Computed values

1. AlB$_{2}$ [P6/mmm, hexagonal]: PET-OMAD-S (machine-learned potential) bulk modulus K 185 GPa [measured: bulk modulus = 170 GPa]
2. w-BN, +1% [0001] uniaxial strain: PBE strain energy 1.819 meV atom⁻¹, uniaxial stress σ (positive in tension) 9.622 GPa
3. MoSSe [P$\bar{6}$m2, hexagonal]: r²SCAN+rVV10 calculated VBM–CBM gap 0.7 eV [measured: MoSSe (P3m1): optical gap = 1.68 eV (film, 1 layer, photoluminescence)]
4. MoNiAl2 [Fm-3m]: PBE bulk modulus K 157 GPa